Computed values

1. BaPbZr<sub>2</sub>O<sub>6</sub> (R3): HSE06, of the electrons alone, at long wavelengths birefringence 0.035, index of refraction (n) 2.170
2. Mg<sub>8</sub>H<sub>15</sub>F (Cm): HSE06, of the electrons alone, at long wavelengths birefringence 0.201, index of refraction (n) 1.558
3. Ba<sub>2</sub>YPO<sub>6</sub> (Fm-3m): r²SCAN, of the electrons alone, at long wavelengths birefringence 0.000, index of refraction (n) 2.030
4. Hf2Sc3NaCs2S10 (No. 8): r²SCAN, of the electrons alone, at long wavelengths birefringence 0.509, index of refraction (n) 2.253
5. PbZrS<sub>3</sub> (Pnma): r²SCAN, of the electrons alone, at long wavelengths birefringence 0.256, index of refraction (n) 2.906
6. Na2Se2 (P63/mmc): r²SCAN, of the electrons alone, at long wavelengths birefringence 0.536, index of refraction (n) 2.248
7. LaBi<sub>2</sub>O<sub>4</sub>Cl (P4/mmm): r²SCAN, of the electrons alone birefringence 0.171, index of refraction (n) 2.291
8. RhVO<sub>4</sub> (I4<sub>1</sub>md): r²SCAN, of the electrons alone, at long wavelengths birefringence 0.204, index of refraction (n) 3.970
9. Bi<sub>4</sub>HgSe<sub>7</sub> (C2/m): r²SCAN, of the electrons alone, at long wavelengths birefringence 0.596, index of refraction (n) 3.891
10. HgTe<sub>2</sub>O<sub>5</sub> (P2<sub>1</sub>/c): r²SCAN, of the electrons alone, at long wavelengths birefringence 0.322, index of refraction (n) 2.117
11. Cs<sub>2</sub>SnF<sub>6</sub> (P-3m1): HSE06, of the electrons alone, at long wavelengths birefringence 0.019, index of refraction (n) 1.450
12. BeSO4 (I-4): r²SCAN, of the electrons alone, at long wavelengths birefringence 0.010, index of refraction (n) 1.544
13. TlTaI<sub>2</sub>Cl<sub>6</sub> (P-1): r²SCAN, of the electrons alone, at long wavelengths birefringence 0.363, index of refraction (n) 2.085
14. CsGeTaS<sub>5</sub> (P1): r²SCAN, of the electrons alone, at long wavelengths birefringence 0.659, index of refraction (n) 2.414
15. K<sub>2</sub>SiP<sub>2</sub> (Ibam): r²SCAN, of the electrons alone, at long wavelengths birefringence 0.482, index of refraction (n) 2.245
16. LiPb2InS4 (C2/m): r²SCAN, of the electrons alone, at long wavelengths birefringence 0.240, index of refraction (n) 3.007
17. CdP<sub>2</sub> (Pna2<sub>1</sub>): r²SCAN, of the electrons alone, at long wavelengths birefringence 0.120, index of refraction (n) 2.962; vs experiment: CdP2 (P43212): refractive index 3.281 (single crystal, at 632.8 nm, along c, 293 K)
18. Ba<sub>2</sub>SrI<sub>6</sub> (I4/mmm): r²SCAN, of the electrons alone birefringence 0.003, index of refraction (n) 1.903
19. BiB<sub>3</sub>O<sub>6</sub> (C2): r²SCAN, of the electrons alone, at long wavelengths birefringence 0.171, index of refraction (n) 1.962; vs experiment: refractive index 1.9518 (at 589 nm, greatest principal value)
20. CaNbVO<sub>6</sub> (P1): r²SCAN, of the electrons alone birefringence 0.287, index of refraction (n) 2.098
21. BiAsTeS2 (R3m): r²SCAN, of the electrons alone, at long wavelengths birefringence 1.150, index of refraction (n) 4.330
22. AgSbS<sub>2</sub> (Cmc2<sub>1</sub>): r²SCAN, of the electrons alone, at long wavelengths birefringence 0.323, index of refraction (n) 3.220; vs experiment: AgSbS2 (miargyrite, C2/c): size of the birefringence 0.45 (at 589 nm)
23. NaAuSe (Pnma): r²SCAN, of the electrons alone, at long wavelengths birefringence 0.803, index of refraction (n) 2.471
24. In<sub>2</sub>SiF<sub>6</sub> (Fm-3m): HSE06, of the electrons alone, at long wavelengths birefringence 0.000, index of refraction (n) 1.610
25. CaBiO<sub>2</sub>Br (Cmcm): HSE06, of the electrons alone, at long wavelengths birefringence 0.139, index of refraction (n) 2.020
26. NaTaB<sub>2</sub>O<sub>6</sub> (Cm): HSE06, of the electrons alone, at long wavelengths birefringence 0.133, index of refraction (n) 1.678
27. GaGeSiP (R3m): HSE06, of the electrons alone, at long wavelengths birefringence 0.065, index of refraction (n) 3.300
28. Na6H(CN2)2F (P-3m1): HSE06, of the electrons alone, at long wavelengths birefringence 0.243, index of refraction (n) 1.587
29. Li<sub>2</sub>Be(CN<sub>2</sub>)<sub>2</sub> (P4<sub>2</sub>/mcm): HSE06, of the electrons alone, at long wavelengths birefringence 0.487, index of refraction (n) 1.611
30. K<sub>2</sub>MgBr<sub>4</sub> (I4/mmm): r²SCAN, of the electrons alone birefringence 0.014, index of refraction (n) 1.660
31. LiBaTeF (P4/nmm): r²SCAN, of the electrons alone, at long wavelengths birefringence 0.131, index of refraction (n) 2.085
32. TlNbI<sub>6</sub> (R-3): r²SCAN, of the electrons alone birefringence 0.109, index of refraction (n) 3.252